GGA-PBEsol predicts that Ca2SiO4 (space group P21/c) (-4.5% uniaxial strain along [100]) has a longest center-to-vertex distance in the Ca coordination polyhedron of 2.635 Å and an average lateral strain of 1.569 %.
GGA-PBE predicts that an isolated sheet of NbReS4 (under an in-plane biaxial strain of +0.8%) has an electron affinity χ of 4.59 eV.
GGA-PBE gives ZrAl2Sn (space group Pmm2) ([100] axis strained uniaxially by +1%) (remark: doubtful: the differences between the cells may be largely numerical noise or rounding) an average nearest-neighbor distance of 2.970 Å and a smallest first-neighbour distance of aluminum of 2.953 Å.
PBEsol+D3 gives cubic double perovskite Ba2BiSbO6 (+2.4% biaxial (001) strain at constant perpendicular cell length) an electron effective mass m* of 0.29 mₑ.
Experiment gives CdS (F-43m) a highest zone-centre phonon of 246 cm⁻¹ (film, 4.1 nm, 100 K, in situ resonant Raman). Stillinger-Weber (force field) gives greenockite (CdS) (applied [11-20]–[0001] shear of +4.5%) (remark: without LO-TO splitting) a highest Γ-point phonon frequency of 386 1/cm.
r²SCAN gives BaTaO3 (space group Pm-3m) (-2% biaxial strain in the (001) plane) a D(E) averaged from about 0.2 eV below to about 0.2 eV above EF of 0.221 states/eV per atom.
PET-OMAD-S (machine-learned potential) gives SiGe (space group Pmma) an atomic volume of 21.2 Å^3/atom.
GGA-PBEsol predicts that Ruddlesden-Popper Ba2SnO4 (space group I4/mmm) (-3% biaxial strain in the (110) plane) has an E(ε) − E(0) of 22.49 meV atom⁻¹ and a mean in-plane stress (negative in compression) of -7.571 GPa.
r²SCAN predicts that In3GaP4 (space group P3m1) (+1% uniaxial strain along [1-100]) has an atomic volume of 24.5 Å^3/atom.
GGA-PBEsol predicts that TaN (space group P-62m) has an elastic constant C33 of 709.6 GPa, an elastic constant C44 of 207.1 GPa, a Poisson's ratio from the Hill-averaged bulk and shear moduli of 0.245, a polycrystalline longitudinal sound velocity of 6.392 km/s, a shear sound speed (polycrystalline) of 3.714 km/s and a Debye temperature ΘD from the average sound velocity of 549.4 K.
GGA-PBEsol predicts that pyrite-type PtBi2 has a lowest optical-branch frequency at the BZ center (negative for an imaginary mode) of 41.45 1/cm.
GW (G0W0@PBEsol) predicts that Zr3SiO8 (space group P-43m) has a calculated energy gap of 5.73 eV.
GGA-PBE predicts that B2NP (space group R3m) (+1.5% biaxial (0001) strain at constant perpendicular cell length) has a calculated direct gap Eg,dir of 1.254 eV.
GGA-PBE gives Cd2SeTe (space group P3m1) a formation energy from the elements of -0.53 eV per atom.
GGA-PBEsol predicts that L12 TiPd3 (using the TiZn3 cell parameters) has a calculated energy gap of 0.00 eV.
PET-OMAD-S (machine-learned potential) gives La2ScAlO6 (space group P4/mmm) (at 1.5 GPa) an atomic volume of 12.1 Å^3/atom.
PET-OMat-S (machine-learned potential) gives TiSiC2 (space group P63mc) a bulk elastic modulus of 179 GPa.
PBE+D3(BJ) gives Zr2SSeTe2 (space group P3m1) an atomic volume of 25.9 Å^3/atom.
GGA-PBEsol predicts that HfTi2Ta2N5 (space group R3m) (remark: doubtful) has a D(E) averaged from about 0.2 eV below to about 0.2 eV above EF of 0.364 states/eV per atom.
PET-OMat-S (machine-learned potential) predicts that Ti3Cr3Al2C4 (space group P3m1) (remark: without LO-TO splitting) has a highest Γ-point phonon frequency of 660 1/cm.
rev-vdW-DF2 gives AlB5N3P3 (space group P3m1) a lattice parameter a of 2.968 Å, a c-axis lattice parameter of 17.28 Å, a ρ_calc of 2.722 g/cc and an average nearest-neighbor distance of 1.777 Å.
PET-MAD-S 1.6 (machine-learned potential) gives Th3Al2 (space group P4/mbm) an elastic constant C44 of 43.49 GPa, a Poisson's ratio from the Hill-averaged bulk and shear moduli of 0.334, a polycrystalline longitudinal sound velocity of 3.065 km/s, a shear sound speed (polycrystalline) of 1.532 km/s and a Debye temperature ΘD from the average sound velocity of 169.1 K.
When unstrained CoNi3 (alloy, Fm-3m) is measured, the ordered moment is 1.9 μB (for Co, neutron diffuse scattering). GGA-PBEsol gives CoNi3 (space group Cmmm) (-1% (001) biaxial strain) a D(E) averaged from about 0.2 eV below to about 0.2 eV above EF of 1.335 states/eV per atom, an average Fermi velocity of 2.531 10⁵ m/s, a spin polarisation in the vicinity of the Fermi level of -77.46 %, a max. atomic spin moment ms of 1.741 μ_B, an E(ε) − E(0) of 3.414 meV atom⁻¹ and a mean in-plane stress (negative in compression) of -4.802 GPa.
GGA-PBE gives Sr2RuSnO6 (space group C2/m) (+1% biaxial strain in the (100) plane) an atomic volume of 13.4 Å^3/atom.